Computed values

## TmMn2Ge2 [I4/mmm]
DFT (r2SCAN) results
bulk modulus K: 87 GPa

## BaIrPtGe2 [I-4m2]
DFT (r2SCAN) results
bulk modulus K: 78 GPa

## CaNiGeN [P4/nmm]
DFT (r2SCAN) results
bulk modulus K: 116 GPa

## MgMnGe [P4/nmm]
DFT (r2SCAN) results
bulk modulus K: 68 GPa

## Pd2Au3Bi2 [P-1]
DFT (r2SCAN) results
bulk modulus K: 95 GPa

## Ba2Zn2Ga3 [C2/m]
DFT (r2SCAN) results
bulk modulus K: 37 GPa

## Sc3CoSn [P63/mmc]
DFT (r2SCAN) results
bulk modulus K: 71 GPa

## babingtonite (Ca2Fe2Si5O14(OH))
r2SCAN+U results
bulk modulus K: 101 GPa

## dilithium peroxide [Pnma]
DFT (r2SCAN) results
bulk modulus K: 82 GPa
observed: Li2O2 (P63/mmc): bulk modulus = 94.77 GPa (powder, synchrotron XRD in a diamond anvil cell to 57 GPa)

## Sr3AsP2 [P-62m]
r2SCAN+rVV10 results
bulk modulus K: 48 GPa

## Ti10Ga6N [P-31m]
DFT (r2SCAN) results
bulk modulus K: 134 GPa

## Co2CuGa3 [P4/mmm]
DFT (r2SCAN) results
bulk modulus K: 161 GPa